rock-salt cadmium(II) sulfide, biaxial ε_∥ = +0.5%, (110) plane by rVV10 (remark: without LO-TO splitting) => ω_max(Γ) 124 1/cm [experiment: CdS (F-43m): highest zone-centre phonon = 246 cm⁻¹ (film, 4.1 nm, 100 K, in situ resonant Raman)]
Fe₅Hf [F4̄3m, cubic], at a pressure of 7.5 GPa by PBEsol (remark: without LO-TO splitting) => ω_max(Γ) 445 1/cm
TiNiIrSn [I-4m2] by HSE06 (remark: doubtful: differences from other cells or methods may come from unequal k-meshes, smearings or other settings; without LO-TO splitting) => ω_max(Γ) 253 1/cm
B₄VY [P6/mmm, hexagonal] by PBEsol (remark: without LO-TO splitting) => ω_max(Γ) 798 1/cm
Ag₂BaSeSiTe₃ [Cm, monoclinic] by r2SCAN (remark: without LO-TO splitting) => ω_max(Γ) 397 1/cm
Zn2N [Pnnm], on the lattice of Co2N by HSEsol (remark: without LO-TO splitting) => ω_max(Γ) 776 1/cm
Al₄GaN₂P₃ [I4̄m2, tetragonal] by r2SCAN (remark: without LO-TO splitting) => ω_max(Γ) 615 1/cm
Ni₂Ti [Cmcm, orthorhombic], ε_[010] = +2%, uniaxial by r2SCAN (remark: without LO-TO splitting) => ω_max(Γ) 282 1/cm
NaCl-type indium(III) phosphide, biaxial ε_∥ = +0.5%, (110) plane by HSE06 (remark: without LO-TO splitting) => ω_max(Γ) 154 1/cm [experiment: unstrained InP (zinc blende, F-43m): highest zone-centre phonon = 302 cm⁻¹ (confocal micro-Raman)]
GaAl2As3 [I-4m2], -1.2% biaxial strain in the (110) plane by r2SCAN (remark: without LO-TO splitting) => ω_max(Γ) 397 1/cm
KNa3Pt2H4 [P-4m2] by r2SCAN (remark: without LO-TO splitting) => ω_max(Γ) 2039 1/cm
Cu2HgBrCl2I [P1] by PBEsol (remark: without LO-TO splitting) => ω_max(Γ) 245 1/cm
TaNi5 [Cmmm], -1.5% biaxial strain in the (001) plane by PET-OMat-S (machine-learned potential) (remark: without LO-TO splitting) => ω_max(Γ) 276 1/cm
Bi₂O₇Sr₂ [Imma, orthorhombic], -2.4% [001] uniaxial strain, lateral dimensions fixed by PBEsol (remark: without LO-TO splitting) => ω_max(Γ) 669 1/cm
Pb₃S₃Se₂Sn₂ [R3m, rhombohedral], at a pressure of 0.5 GPa by r2SCAN (remark: without LO-TO splitting) => ω_max(Γ) 231 1/cm
GeS₅Sr₄ [I4/mmm, tetragonal] by r2SCAN (remark: without LO-TO splitting) => ω_max(Γ) 303 1/cm